Computed values

crystal; space group; case; theory; remark; result; lab value
Ti2W5; Fmmm; -; r2SCAN; -; "lattice constant a 3.170 Å; lattice constant b 4.510 Å; lattice constant c 31.37 Å; density 15.03 g/cm³; mean distance to the nearest neighbour 2.735 Å; shortest distance from Ti to its first shell of neighbours 2.743 Å"; -
Co2Pd2Ni3; Cm; -; PBEsol; -; "lattice constant a 8.088 Å; lattice constant b 3.594 Å; lattice constant c 5.704 Å; density 10.26 g/cm³; mean distance to the nearest neighbour 2.509 Å; β of the conventional cell 98.22 °"; -
In3NAsSb; Cm; -; PBEsol; -; "lattice constant a 7.074 Å; lattice constant b 4.106 Å; lattice constant c 10.51 Å; density 6.043 g/cm³; mean distance to the nearest neighbour 2.425 Å"; -
antimony (Sb); Im-3m; at 1 gigapascals; r2SCAN; -; "lattice constant a 3.755 Å; density 7.640 g/cm³; mean distance to the nearest neighbour 3.252 Å; shortest distance from Sb to its first shell of neighbours 3.252 Å; longest distance from Sb to its first shell of neighbours 3.252 Å; change in volume -1.447 %"; Sb (R-3m) at ambient pressure: density = 6.62 g/cm³ (as-cast)
GeCl3; R-3; at 4 gigapascals; HSE06+D3; -; "lattice constant a 5.889 Å; lattice constant c 19.73 Å; density 3.009 g/cm³; mean distance to the nearest neighbour 2.107 Å; shortest distance from Ge to its first shell of neighbours 2.107 Å; longest distance from Ge to its first shell of neighbours 2.107 Å"; -
ε-molybdic oxide; -; (001) in-plane biaxial strain of -0.5%; r²SCAN+rVV10; -; "lattice constant a 3.882 Å; lattice constant b 3.668 Å; lattice constant c 7.084 Å; density 4.873 g/cm³; mean distance to the nearest neighbour 1.758 Å; shortest distance from Mo to its first shell of neighbours 1.674 Å"; "MoO3 (P21/m): a = 3.954, b = 3.687, c = 7.095 Å (on the paper's own axes); unstrained MoO3 (rhombic, Pnma): density = 4.7 g/cm³"
Li2HPS4; P1; [100] axis strained uniaxially by -3%; HSE06; doubtful: two programs disagree under PBEsol; "lattice constant a 5.224 Å; lattice constant b 5.540 Å; shortest distance from H to its first shell of neighbours 1.350 Å; longest distance from H to its first shell of neighbours 1.350 Å"; -
SrAuAs; P-6m2; (0001) in-plane biaxial strain of +2.4%; r2SCAN; -; "lattice constant a 4.588 Å; lattice constant c 12.70 Å; density 7.740 g/cm³; mean distance to the nearest neighbour 2.888 Å; shortest distance from Sr to its first shell of neighbours 3.359 Å; longest distance from Sr to its first shell of neighbours 3.431 Å"; -
PtTiNb2S8; P3m1; at 3 GPa; r²SCAN+D3(BJ); -; "lattice constant a 3.393 Å; lattice constant c 21.79 Å; density 5.238 g/cm³; mean distance to the nearest neighbour 2.425 Å; shortest distance from S to its first shell of neighbours 2.351 Å; longest distance from S to its first shell of neighbours 2.471 Å"; -
Nb5Ir7; Pmm2; -; r2SCAN; -; "lattice constant a 2.826 Å; lattice constant b 13.71 Å; lattice constant c 4.833 Å; density 16.05 g/cm³; mean distance to the nearest neighbour 2.747 Å; shortest distance from Ir to its first shell of neighbours 2.716 Å"; -
lead metastannate (PbSnO3); Fd-3m; at 6 gigapascals; r2SCAN; -; "lattice constant a 10.48 Å; density 8.627 g/cm³; mean distance to the nearest neighbour 2.143 Å; shortest distance from O to its first shell of neighbours 2.038 Å; longest distance from O to its first shell of neighbours 2.038 Å; change in volume -3.906 %"; "PbSnO3 (phase not stated) at ambient pressure: density = 8.1 g/cm³; PbSnO3 (Fd-3m) at ambient pressure: a = 10.719 Å (diffraction)"
WFe3Ni4; I4/mmm; at 8 gigapascals; PBEsol; -; "lattice constant a 3.456 Å; lattice constant c 14.42 Å; density 11.30 g/cm³; mean distance to the nearest neighbour 2.444 Å; shortest distance from W to its first shell of neighbours 2.444 Å; longest distance from W to its first shell of neighbours 2.528 Å"; -